Calculated properties

r²SCAN predicts that Ca3Pd2Cu (Pnma) has a volume of 23.5 Å³/atom.
r²SCAN predicts that In₂CdPd₂ (#164) has a volume of 19.9 Å³/atom.
r²SCAN gives FeBi₂O₆ (#136) a volume of 13.0 Å³/atom.
r²SCAN predicts that InY₄Te₃ (#65) has a volume of 29.8 Å³/atom.
r²SCANh predicts that Bi3ScO6 (R-3) (no spin) has a volume of 16.0 Å³/atom.
r²SCAN gives La₁₆GeSi₂₃O₇₂ (#8) a volume of 14.5 Å³/atom.
GGA-PBEsol gives CaLa4N4 (I4/m) a volume of 19.7 Å³/atom.
r²SCAN+rVV10 predicts that ZrTeSe (#156) has a volume of 28.4 Å³/atom.
r²SCAN predicts that InBF₄ (#62) has a volume of 15.4 Å³/atom. In experiments on InBF4 (Pnma), the volume is 16.09 Å³/atom (diffraction).
r²SCAN gives Cu₈Ni (#164) a volume of 11.3 Å³/atom.
r²SCAN gives GdZnIn (P63/mmc) a volume of 22.9 Å³/atom.
r²SCANh predicts that CaMg2N2 (P-3m1) has a volume of 13.0 Å³/atom.
HSEsol predicts that Zn16GeSi16Sb31 (C2) has a volume of 26.6 Å³/atom.
r²SCAN gives La2NiPtO6 (P21/c) a volume of 12.4 Å³/atom.
r²SCAN predicts that Mn₈Sr₈LiNa₇H₄₈ (#8) has a volume of 11.2 Å³/atom.
r²SCAN gives TiZr₃C₄ (#65) a volume of 12.4 Å³/atom.